Formula  Space group  Method  Electron-phonon coupling constant λ (r2SCAN)  measured
HfNb₂C₃  P3̄m1, #164  linear response in r²SCAN  0.68  -
YAu2Si2  I4/mmm  linear response in r²SCAN  0.39  -
HgSb2  P-3m1  linear response in r²SCAN  0.78  -
HfIrSi  Pnma  linear response in r²SCAN  0.86  electron–phonon coupling constant = 0.5685 (orthorhombic Co2Si-type, ceramic, by McMillan's formula, McMillan relation with measured Tc and Debye temperature)